Calculated properties

1. Si3GeSn2(010) slab [Imm2, no. 44], H-passivated thin film, t = 8.3 Å: DFT (r2SCAN) electron affinity 3.66 eV
2. HfZrSeS3O2, atomically thin sheet, biaxially strained in-plane by -2%: DFT (PBE) (remark: doubtful) electron affinity 4.11 eV
3. GaN (gallium mononitride), (10-10)-oriented slab, thickness ~11 Å, In replacing the outermost Ga atoms: vdW-DF-cx electron affinity 4.30 eV
4. ordered SnSe0.5Te0.5(11-20) slab [R-3m, no. 166], 4.3 Å thick: hybrid DFT (HSE06) electron affinity 3.53 eV
5. ordered Hf0.5Ti0.5O2(001) slab [P2/c, no. 13], 7.7 Å thick: DFT (PBE) electron affinity 3.71 eV
6. AlSb [F-43m], (110) surface, 17.6 Å film: PBEsol+D3(BJ) electron affinity 4.23 eV [experiment: electron affinity = 3.65 eV (single crystal, (110) face, photoelectric threshold minus gap)]
7. LaYO3 [P3m1], (11-20) surface, 3.8 Å film: HSE06@PBE electron affinity 1.24 eV
8. CuPt-ordered Ga0.5Al0.5As(11-20) slab, 4.0 Å thick: DFT-LDA electron affinity 3.74 eV
9. Pt4SeS3Te4, sheet: HSE06@PBE (remark: doubtful) electron affinity 4.93 eV
10. BiSb (bismuth antimonide) [R3m, no. 160], (11-20) surface plane, 6.7 Å thick: PBE0@PBE electron affinity 3.95 eV
11. titanium(IV) oxide-II(001) slab, 9.9 Å thick: SCAN electron affinity 4.46 eV [experiment: TiO2 (phase not stated): electron affinity = 3.9 eV]
12. ordered TiCl1.5Br1.5 [Cm, no. 8], atomically thin sheet, 2-layer-thick film: PBE+D3(BJ) (remark: doubtful) electron affinity 5.12 eV
13. CsKO [F-43m], (110) surface, 11.7 Å film: PBE+D3(BJ) electron affinity 1.15 eV
14. MgSiO3 (magnesium metasilicate) [C2/m, no. 12], (100) surface plane, 6.2 Å thick: DFT (PBEsol) electron affinity 2.87 eV
15. Cs2O [R-3m], (11-20) surface, 4.3 Å film: DFT-LDA electron affinity 1.55 eV [experiment: Cs2O (R-3m): electron affinity = 0.6 eV (n-type)]
16. ordered K0.5Rb0.5Au(110) slab [Fm-3m, no. 225], 14.5 Å thick: hybrid DFT (HSE06) electron affinity 2.79 eV
17. ordered MoTe1.5S0.5 [Cm, no. 8], atomically thin sheet, 2-layer-thick film: rev-vdW-DF2 (remark: doubtful) electron affinity 4.74 eV
18. Al6C3SeS2, (10-10)-oriented slab, t_film ≈ 10 Å, surface ∥ parent {11-20}_hex: HSE06@PBE electron affinity 2.88 eV
19. ordered WSe1.5S0.5 [Cm, no. 8], atomically thin sheet, 2-layer-thick film: DFT-LDA (remark: doubtful) electron affinity 3.79 eV
20. α-germanium(II) selenide [Pnma, no. 62], atomically thin sheet, 4-layer-thick film: hybrid DFT (HSE06) electron affinity 3.52 eV [experiment: GeSe (Pnma): electron affinity = 4.27 eV (ionisation energy less the band gap)]
21. 4H-zinc monosulfide(11-20) slab [P6_3mc, no. 186], 7.6 Å thick: DFT (r2SCAN) electron affinity 3.20 eV [experiment: ZnS (zincblende, F-43m): electron affinity = 3.9 eV]
22. InAl2P3(11-20) slab [P3m1, no. 156], 6.0 Å thick: HSE06@PBE electron affinity 4.68 eV
23. 3R-MoS2 [R3m], sheet, 2 layers: PBE+D3(BJ) (remark: doubtful) electron affinity 4.23 eV [experiment: MoS2 (P63/mmc): electron affinity = 4 eV]
24. ordered Ge0.5Si0.5O2(100) slab [C2, no. 5], 4.2 Å thick: DFT (PBE) electron affinity 4.04 eV